Computed values

formula	symmetry	system	functional	cell volume per atom [Å3/atom]	experiment
rubidium lithium cadmium fluoride Rb<sub>2</sub>LiCdF<sub>6</sub>	Fm-3m	+0.5% isotropic strain within the (001) plane	PBEsol	14.9	-
intermetallic YLuFe<sub>2</sub>In<sub>4</sub>	Amm2	-	HSE06	22.0	-
intermetallic HfTiRhAg<sub>3</sub>	P4mm	-	SevenNet-l3i5 (machine-learned potential)	17.5	-
atokite (Pd<sub>3</sub>Sn)	-	-2% isotropic strain within the (001) plane	TM	15.5	unstrained Pd3Sn (Pm-3m): volume = 15.71 Å³/atom (diffraction)
Pt5Ga3	Pbam	-2% uniaxial strain along [001]	PBEsol	14.6	unstrained Pt5Ga3 (Cmmm): volume = 14.74 Å³/atom (diffraction)
hexagonal B<sub>2</sub>Mg	-	-	PBEsol	9.5	volume = 9.68 Å³/atom (diffraction)
intermetallic Nb<sub>5</sub>CuAl<sub>4</sub>	P4/mmm	+0.8% isotropic strain within the (110) plane	PBEsol	16.0	-
intermetallic NbNi<sub>2</sub>	P6<sub>3</sub>/mmc	-1% isotropic strain within the (0001) plane	PBEsol	12.3	-
ordered Mo<sub>0.5</sub>W<sub>0.5</sub>C	P-6m2	-	HSEsol	10.1	-
RhNiCu3Al5	P4mm	+1% biaxial strain in the (100) plane	SevenNet-0 (machine-learned potential)	13.2	-
intermetallic Ti<sub>5</sub>Mo<sub>4</sub>Ir	P4/mmm	-	SOGGA	15.0	-
thorium tin telluride ThSnTe<sub>3</sub>	P2<sub>1</sub>/m	-	r2SCAN	34.8	-